Task: estimate the r²SCAN result for TaWN [P3m1].
Answer: ρ × λ (directional average) 6.458 10⁻¹⁶ Ω m², basal-plane ρλ 6.982 10⁻¹⁶ Ω m², out-of-plane (c-axis) ρλ product 5.614 10⁻¹⁶ Ω m², Poisson's ratio (Hill) 0.431, polycrystalline longitudinal sound velocity 4.807 km s⁻¹ and shear sound speed (polycrystalline) 1.671 km s⁻¹

Experiment gives unstrained LiO (P63/mmc) a highest zone-centre phonon of 788 cm⁻¹ (powder, Raman).
Q: What does PBEsol give for hexagonal LiO [P6_3/mmc] (+1.5% biaxial strain in the (11-20) plane) (remark: without LO-TO splitting)?
A: The highest-frequency Γ mode without LO–TO splitting is 821 cm⁻¹.